Simulation summary

At the HSE06@PBE level, a (11-20)-oriented CdLi4P2 surface in R-3m (4.4 Å film) shows a calculated band gap of 2.00 eV. According to r²SCAN, akimotoite (MgSiO3) has a calculated band gap of 6.63 eV. Experimentally, MgSiO3 (enstatite, Pbca) has a band gap of 8.8 eV (300 K, normal-incidence specular reflectance). At the HSE06@PBE level, a 2D sheet of ordered In0.5Ga0.5Se in P-3m1 (1 layer) shows a calculated band gap of 2.39 eV. At the r²SCAN level, LaCu2In in Fm-3m shows a calculated band gap of 0.00 eV. According to r²SCAN+rVV10, a 2D sheet of BN in P-6m2 (1 layer) has a calculated band gap of 5.18 eV. In the lab, BN (P-6m2) shows an optical gap of 6.1 eV (film, 1 layer, 10 K, deep-UV reflectance and photoluminescence). According to PBE0@PBE, ordered In0.5Al0.5P0.5As0.5 in Pm has a calculated band gap of 2.39 eV. At the GGA-PBE level, a 2D sheet of ordered PtS0.5Te0.5 in R3m (3 layers) shows a calculated band gap of 0.00 eV. According to DFT-LDA, a (0 0 1)-oriented NaCl-type BiLu surface (9.3 Å film) has a calculated band gap of 0.00 eV. In experiments on bulk BiLu (Fm-3m), the band gap is 0 eV (metallic, no gap). According to r²SCAN, ordered Ba0.5Sr0.25Ca0.25TiO3 in I4/mmm has a calculated band gap of 2.23 eV. At the PBE0@PBE level, α-Ga2O3 shows a calculated band gap of 4.71 eV. When it is measured, the band gap is 5.1 eV (α, corundum). According to HSE06@PBE, a (1 0 0)-oriented SnZnO3 surface in C2/m (6.3 Å film) has a calculated band gap of 2.24 eV. When SnZnO3 (phase not stated) is measured, the band gap is 3.5 eV (1e+20 carriers per cm³). According to GGA-PBE, ordered Mg0.5Zn0.5Ga0.5Al1.5O4 in R3m has a calculated band gap of 3.99 eV.